Calculated properties

Task: estimate the CHGNet 0.3.0 (machine-learned potential) result for NbW₂O₈ (Cmmm).
Answer: bulk modulus B 241 GPa

Task: estimate the PET-OMat-S (machine-learned potential) result for CrTi₆C₄Nb (P6̄m2).
Answer: Hill-averaged shear modulus G_H 58.57 GPa, E_Hill 158.8 GPa, elastic modulus C11 310.4 GPa, elastic modulus C12 154.9 GPa, elastic modulus C13 110.2 GPa and elastic modulus C33 289.8 GPa

When Ge2Sb2Te5 (alloy, P-3m1) is measured, the optical gap is 0.5 eV (optical absorption edge).
Q: What does HSE06 give for GST (Cm) (remark: doubtful: the gap is so narrow that the bands may be crossed or inverted)?
A: The theoretical E_g is 0.11 eV.

Task: estimate the PBE result for a 2D sheet of WMoS₂Se₂ (+3.2% in-plane biaxial strain).
Answer: lowest optical phonon frequency at Γ (imaginary shown as negative) 59.44 cm^-1

As measured, InAsO4 (phase not stated) has a formation enthalpy of -233.8 kcal/mol (298 K).
Task: estimate the vdW-DF-cx result for indium arsenate (P3₁21) (remark: doubtful: it includes the strain energy of another functional's geometry).
Answer: formation enthalpy -1.20 eV atom⁻¹

Task: estimate the LDA result for WVN2 (P3m1).
Answer: volume 10.9 Å³/atom

Task: estimate the r²SCAN result for In₂AlAs₃ (P3m1).
Answer: Θ_D (elastic) 285.9 K

Task: estimate the revPBE result for TiW (P4/mmm) (remark: doubtful).
Answer: magnetization M 0.22 μ_B/atom

Task: estimate the rVV10 result for Sn₃PtSe₈ (P3̄m1).
Answer: lowest optical phonon frequency at Γ (imaginary shown as negative) 16.23 cm^-1

Q: What does r2SCAN+D4 give for In₂SeS (P6̄m2)?
A: The bulk modulus B is 27 GPa.

Q: What does PBE give for Pd2NCl (P42)?
A: The volume is 19.8 Å³/atom.

Q: What does PET-OMat-S (machine-learned potential) give for delafossite LuAgO₂ (uniaxially strained by +1% along [112̄0]) (remark: without LO-TO splitting)?
A: The highest optical phonon frequency at Γ is 597 cm^-1.

Task: estimate the r²SCAN result for TaN (P63/mmc) (on the lattice of MoN) (remark: doubtful).
Answer: mean Fermi speed 5.125 10⁵ m/s

Q: What does r²SCAN give for ThCr2Si2-type KNi₂Se₂ (I4/mmm) (at p = 4.5 GPa)?
A: The mean density of states in a window of roughly ±0.2 eV centred on E_F is 0.980 states/eV per atom.

Q: What does PBE+D3 give for CdI2-type magnesium iodide (remark: doubtful)?
A: The lowest optical phonon frequency at Γ (imaginary shown as negative) is 63.90 cm^-1.

Task: estimate the HSE06@PBE result for HgZn₃S₄ (P4̄m2).
Answer: theoretical E_g 2.26 eV

Task: estimate the LDA result for V3Sb7 (Im-3m).
Answer: formation enthalpy -0.04 eV atom⁻¹

Q: What does r²SCAN give for zinc blende gallium bismuthide (F4̄3m) (uniaxially strained by -0.8% along [001])?
A: The mass per unit volume is 7.236 g cm⁻³, the average nearest-neighbor distance is 2.749 Å, the shortest Bi–neighbor distance in the first coordination shell is 2.749 Å, the longest center-to-vertex distance in the Bi coordination polyhedron is 2.749 Å and the avg. transverse strain ε_T is 0.271 %.

Task: estimate the r2SCAN+rVV10 result for Cr₃SnP (P4̄2₁m) (remark: doubtful).
Answer: magnetization M 0.15 μ_B/atom

Q: What does GFN1-xTB (tight binding) give for NbWS₄ (P3̄m1) (under biaxial strain of -1.5% in the (0001) plane)?
A: The mean density of states in a window of roughly ±0.4 eV centred on E_F is 0.500 states/eV per atom.

Q: What does PBEsol+D4 give for Na3As (P63/mmc) (remark: without LO-TO splitting)?
A: The highest optical phonon frequency at Γ is 214 cm^-1.

Task: estimate the PBEsol result for Ti₃PtSi₄ (Pm) (under biaxial strain of +2% in the (001) plane).
Answer: volume 14.6 Å³/atom

Task: estimate the PET-OMat-S (machine-learned potential) result for Ba₂CuSe₃ (P6̄) (remark: without LO-TO splitting).
Answer: highest optical phonon frequency at Γ 239 cm^-1

Q: What does PBE give for NaLuO₂ (I4₁/amd) (under biaxial strain of +0.75% in the (001) plane)?
A: The lattice constant a is 4.566 Å, the c-axis length is 9.980 Å, the mass per unit volume is 7.342 g cm⁻³, the average nearest-neighbor distance is 2.237 Å, the shortest Lu–neighbor distance in the first coordination shell is 2.216 Å and the longest center-to-vertex distance in the Lu coordination polyhedron is 2.300 Å.